Calculated properties

When orthorhombic TiPtSi (Pnma, no. 62) is calculated with PBEsol, the E_f is -1.08 eV/atom.
We ran PET-OMat-S (machine-learned potential) on Pb2ZnS2Se (P-3m1) and found that its E_f is -0.47 eV/atom.
We ran PBE on tetragonal CoNiAl (I4mm, no. 107) (remark: doubtful: it includes the strain energy of another functional's geometry) and found that its E_f is -0.28 eV/atom.
We ran PET-OMat-S (machine-learned potential) on ZrPtGe2 (Pmc21) and found that its E_f is -0.51 eV/atom.
When rhombohedral Li2TaNbO6 (R-3, no. 148) is calculated with PBE, the E_f is -2.63 eV/atom.
We ran MACE-MPA-0 (machine-learned potential) on cubic ZnPb3 (Fm-3m, no. 225) and found that its E_f is 0.14 eV/atom.
When PbSi3C2Ge2 (Cmm2) is calculated with PET-MAD-S 1.6 (machine-learned potential), the E_f is 0.46 eV/atom.
We ran r²SCAN on hexagonal LaYRh6Al4 (P6/mmm, no. 191) (remark: doubtful: it includes the strain energy of another functional's geometry) and found that its E_f is -0.96 eV/atom.
We ran PW91 on ScAgF4 (R-3m) (remark: doubtful: it includes the strain energy of another functional's geometry) and found that its E_f is -2.92 eV/atom.
In experiments on PbTiO3 (P4mm), the formation enthalpy is -1194 kJ/mol (298 K, Kubaschewski's thermochemical tables). When tetragonal PbTiO3 is calculated with PBE (remark: doubtful: it relaxed to a cell whose proportions differ from the given one's by over 8%), the E_f is -2.34 eV/atom.
Experiment gives Co2P (Pnma) a formation enthalpy of -44.8 kcal/mol (298 K). When cubic Co2P (Fm-3m, no. 225) is calculated with optB86b-vdW, the E_f is -0.59 eV/atom.
When trigonal W2S3Te (P3m1, no. 156) is calculated with rVV10, the E_f is -0.61 eV/atom.